Calculated properties

crystal & symmetry & case & functional & remark & result & measured \\
\hline
LaGdGe2Sn2 & Pmm2 & 2 + 2 superlattice & DFT-PBE & - & largest single-site spin moment (m_max) 6.963 μB & - \\
Li2GaSb & Fm-3m & - & PET-OMat-S (machine-learned potential) & - & atomic volume 19 Å³/atom & - \\
gallium sesquioxide (Ga2O3) & Cmc21 & - & DFT-PBEsol & - & atomic volume 14 Å³/atom & Ga2O3 (C2/m): volume = 10.44 Å³/atom (273 K, diffraction) \\
In2PAs & P-4m2 & - & PBEsol+D3(BJ) & - & G_Hill 29.18 GPa; aggregate Young's modulus Y (VRH) 75.98 GPa; c11 110.2 GPa; c12 30.64 GPa; c13 51.11 GPa; c33 88.31 GPa & - \\
PdNiSi2 & Pmn21 & - & MACE-MPA-0 (machine-learned potential) & - & atomic volume 13 Å³/atom & - \\
PbFCl-type BaFI & - & - & DFT-PBE & - & total (electronic + ionic) dielectric constant 10 & static permittivity = 8.8 \\
AlW2 & Fmmm & - & DFT-PBEsol & - & volumetric mass density 14.26 g/cm3; mean distance to the closest neighbouring atom 2.677 angstrom; lattice constant a 3.151 angstrom; b-axis length 4.474 angstrom; length of lattice vector c 13.04 angstrom; mean Al–neighbor distance (8 nearest neighbors) 2.706 angstrom & - \\
Hf2N2IBr & - & atomically thin sheet, two layers, turned 180°, I over Hf & DFT (LDA) & - & calculated bandgap energy 0.5 eV & - \\
PdNiTe4 & P2/m & - & DFT-PBEsol & - & lattice constant a 5.089 angstrom; b-axis length 3.936 angstrom; length of lattice vector c 6.877 angstrom; volumetric mass density 8.143 g/cm3; mean distance to the closest neighbouring atom 2.604 angstrom; conventional unit cell angle β 90.28 deg & - \\
ZrSeTe & - & atomically thin sheet, two layers, parallel, Se over Se & PBE+D3(BJ) & - & mean density of states in a window of roughly ±0.2 eV centred on E_F 0.254 states/eV per atom; adhesion energy between the two layers 0.470 J/m2 & - \\
tellurium(VI) oxide (TeO3) & R-3c & - & DFT-PBEsol & - & atomic volume 12 Å³/atom & volume = 11.35 Å³/atom (diffraction) \\
Co4Mn2TiSb & P4/nmm & 2 + 2 superlattice & DFT-PBEsol & - & mean density of states in a window of roughly ±0.4 eV centred on E_F 0.502 states/eV per atom; spin polarization near the Fermi level 33.93 %; largest single-site spin moment (m_max) 3.363 μB & - \\
AsSbSe2Te & - & atomically thin sheet, two layers, turned 180°, Se over Te & vdW-DF-cx & doubtful: the k-points may have missed a band edge, or a crossing of bands & electron affinity χ 4.9 eV & - \\
In3AlAs4 & Cm & - & PBE0@PBE & - & calculated bandgap energy 1.5 eV & - \\
Ga2Al2As3Sb & C2 & - & GFN1-xTB (tight binding) & - & atomic volume 24 Å³/atom & - \\
Al3SbAs2 & P3m1 & - & PET-OMAD-S (machine-learned potential) & - & c44 29.76 GPa; maximum phonon frequency at Γ (simulation cell) 354.1 cm^-1 & - \\
Al2SbAs & Pmm2 & 3 + 3 superlattice & PET-MAD-S 1.6 (machine-learned potential) & - & atomic volume 26 Å³/atom & - \\
TaWMo2As2P2 & Pm & 1 + 1 superlattice & DFT-PBEsol & doubtful: it includes the strain energy of another functional's geometry & ΔH_f -0.5 eV per atom & - \\
MgHgTe2 & P3m1 & - & SevenNet-0+D3(BJ) (machine-learned potential) & - & G_Hill 8.75 GPa; aggregate Young's modulus Y (VRH) 24.46 GPa; c11 52.29 GPa; c12 36.28 GPa; c13 31.37 GPa; c33 56.51 GPa & - \\
GaTe & - & sheet, two layers, turned 180°, Te over Te & PBE+D3 & - & electron affinity χ 3.9 eV & - \\
Hf2ZrSnH8 & R-3m & 2 + 2 superlattice & DFT-r2SCAN & - & atomic volume 10 Å³/atom & - \\
Mg2SSe & Pmc21 & - & PET-MAD-S 1.6 (machine-learned potential) & - & atomic volume 24 Å³/atom & - \\
bulk Janus 3R-MoSSe & - & - & PBE+D3(BJ) & - & electron effective mass m* 0.59 mₑ & - \\
rock-salt magnesium telluride & - & - & SevenNet-l3i5 (machine-learned potential) & - & atomic volume 27 Å³/atom & MgTe (P63mc): volume = 33.00 Å³/atom (diffraction) \\